Crystal & Space group & System & Functional & Remark & Result & observed \\
\hline
ulexite (NaCaB$_5$O$_6$(OH)$_6$·5H$_2$O) & - & - & HSE06+D3 & - & bulk modulus K 41 GPa & - \\
cubic rubidium borohydride & F$\bar{4}$3m & - & BEEF-vdW & - & a-axis lattice constant 7.131 angstrom & - \\
α-manganese(II,III) oxide & - & - & rev-vdW-DF2 & in its own antiferromagnetic order & net magnetic moment μ 0.0 μB/atom & saturation moment per atom = 0.264 μB (body-centred tetragonal, 0 K) \\
antifluorite magnesium plumbide & - & - & vdW-DF3-opt2 & - & bulk modulus K 36 GPa & bulk modulus = 38.6 GPa (Voigt average from measured stiffnesses) \\
PbVO$_5$SeF & Pbca & - & HSEsol & - & E$_f$ -1.8 eV per atom & - \\
B2 cesium chloride & - & at the r2SCAN+D4 geometry & r²SCAN & of the electrons alone, at long wavelengths & refr. index 1.65; Δn 0.000 & refractive index = 1.606 (cubic, single crystal, at 10000 nm, 298 K) \\
YTe3 & Cmcm & - & HSE06+D3 & - & Debye temperature 237 K & Debye temperature = 183.8 K (single crystal, calorimetric, relaxation calorimetry) \\
β-strontium cyanamide & - & - & HSE06+D3 & - & a-axis lattice constant 3.931 angstrom; c lattice constant 15.021 angstrom & a = 3.973, c = 15.028 Å (293 K, diffraction) \\